DFT results

According to DFT-LDA, Cr3Si in Fm-3m, No. 225 has a V/N of 11 Å³ per atom. Measurements on Cr3Si (Pm-3n) find a volume of 11.81 Å³/atom (diffraction).

According to TM, HfPdSb in P-62m, No. 189 has a formation energy per atom of -0.6 eV/atom.

At the SevenNet-0 (machine-learned potential) level, MgLiCuSnSTe3 in P1, No. 1 shows a V/N of 29 Å³ per atom.

According to BEEF-vdW, HfGeO4 in Cmmm, No. 65 has a formation energy per atom of -2.5 eV/atom.

According to PET-OMat-S (machine-learned potential), NbCu2Al in P6_3/mmc, No. 194 has a V/N of 15 Å³ per atom.

At the r²SCAN+D3(BJ) level, Al3B5N8 in P-6m2, No. 187 (under an applied pressure of 6 GPa) shows a relative volume change of -13.82 %.

At the MACE-MPA-0 (machine-learned potential) level, ZnBi2O4 in C2/m, No. 12 (remark: without LO-TO splitting) shows a highest Γ-point phonon frequency of 649 1/cm.

According to DFT-LDA, Pb6SiGeO2 in P4/mmm, No. 123 has a formation energy per atom of -0.3 eV/atom.

At the r2SCAN meta-GGA level, Cs2PbO2 in P-1 shows a calculated band-gap energy of 2.1 eV.

According to DFT (PBEsol), V6TeSe in P3, No. 143 has a density of states within about 0.4 eV of the Fermi energy of 0.632 states/eV per atom and a ΔE relative to the Pm-3 configuration of -11.17 meV atom⁻¹.

At the HSE06 hybrid DFT level, SnMn2SeS2 in C2/m, No. 12 (remark: not the ground state) shows a largest atomic spin magnetic moment of 4.023 μB.

At the r2SCAN meta-GGA level, Ba2Cu3O5 in Immm, No. 71 shows a V/N of 14 Å³ per atom.

According to TM, CsAlAsH in P3m1, No. 156 ((0001)-plane biaxial strain: +2.4%, cell clamped out of plane) has a m_e* of 0.19 m_0.

At the OFR2 level, V4Fe5Ge in P4/mmm, No. 123 shows a density of states within about 0.2 eV of the Fermi energy of 0.908 states/eV per atom, a spin polarization near the Fermi level of 72.19 % and a largest atomic spin magnetic moment of 1.279 μB.

According to optPBE-vdW, Zr4GaB in P4/mcc, No. 124 (under an applied pressure of 10 GPa) has a calculated band-gap energy of 0.0 eV.

At the DFT (PBEsol) level, Cs2TiF2I4 in C2/m, No. 12 (fixed Cs2TiF2Br4 cell) shows a calculated direct gap E_g,dir of 0.445 eV.

According to optB88-vdW, ZnTiGa2 in P4/mmm, No. 123 (fixed MgTiGa2 cell) has a density of states within about 0.2 eV of the Fermi energy of 0.352 states/eV per atom and an average Fermi velocity of 5.937 10⁵ m/s.

According to vdW-DF2, Mg2Y2Rh4SnSi3 in P-1, No. 2 (P-1 chemical order, 42% hetero-pairs) has a density of states within about 0.4 eV of the Fermi energy of 0.463 states/eV per atom.

According to DFT (PBEsol), Ag3Cu4 in I4/mmm (-3% biaxial strain in the (001) plane, other dimensions held) has a density of states within about 0.2 eV of the Fermi energy of 0.281 states/eV per atom, a total energy per atom referenced to zero strain of 24.74 meV atom⁻¹ and a mean in-plane stress (negative in compression) of -10.21 GPa.

According to HSE06 hybrid DFT, Au4Co3IrTe8 in R-3m, No. 166 (remark: doubtful) has a calculated direct gap E_g,dir of 0.857 eV.

According to PET-OMat-S (machine-learned potential), Au5In2Sn in I4/mmm has a single-crystal elastic constant C11 of 72.39 GPa, a single-crystal elastic constant C12 of 65.47 GPa, a single-crystal elastic constant C13 of 69.92 GPa, a single-crystal elastic constant C33 of 152.7 GPa and a single-crystal elastic constant C44 of 7.49 GPa.

According to vdW-DF3-opt1, Ca3MgZn2N2As2 in Pm, No. 6 has a calculated band-gap energy of 0.4 eV.

According to PET-MAD-S 1.6 (machine-learned potential), La2Rh3Cd in R-3m, No. 166 (remark: without LO-TO splitting) has a highest Γ-point phonon frequency of 263 1/cm.

At the MS1 level, Sc4AsS4 in I4/m, No. 87 (remark: doubtful: it includes the strain energy of another functional's geometry) shows a formation energy per atom of -1.9 eV/atom.

According to PET-OMAD-S (machine-learned potential), Mg3In2Ga3 in Immm, No. 71 has a formation energy per atom of -0.1 eV/atom.

According to BEEF-vdW, Zr8Mo in I4/mmm has a density of states within about 0.2 eV of the Fermi energy of 1.644 states/eV per atom.

According to TM, FePdNi2N in P4/mmm, No. 123 has a V/N of 11 Å³ per atom.

At the r2SCAN meta-GGA level, SrCaNI in P-6m2, No. 187 shows a polycrystalline longitudinal elastic wave velocity v_l of 4.522 km s⁻¹, a polycrystalline transverse sound velocity of 2.626 km s⁻¹ and a Debye temperature from elastic constants of 296.9 K.

At the HSE06 hybrid DFT level, Ba2MnO3 in P-3m1, No. 164 (under an applied pressure of 8 GPa) shows a c lattice constant of 8.772 Å, a calculated density of 6.559 g cm⁻³, a mean NN distance of 2.474 Å, a shortest O nearest-neighbour distance of 2.325 Å, a longest center-to-vertex distance in the O coordination polyhedron of 2.635 Å and a relative volume change of -7.208 %.

At the r²SCAN+D3(BJ) level, CN6O in Pnma, No. 62 (remark: doubtful: the pseudopotential, basis or grid may have caused an error) shows an a of 5.370 Å, a b lattice parameter of 5.508 Å, a c lattice constant of 13.84 Å and a calculated density of 1.818 g cm⁻³. Experiment gives CN6O (Pnma) a = 5.431, b = 5.797, c = 13.8 Å (150 K, diffraction, on the paper's own axes).

At the DFT (PBEsol) level, Ag3Ni4Si in P4/mmm, No. 123 (under an applied pressure of 9 GPa) (remark: doubtful: the average over energy may be far from the value at the Fermi level itself, and can even change the other way) shows a density of states within about 0.2 eV of the Fermi energy of 0.762 states/eV per atom.

At the r2SCAN meta-GGA level, Sc6NiPt3Cu6 in P-6, No. 174 (under an applied pressure of 1.5 GPa) shows a V/N of 17 Å³ per atom.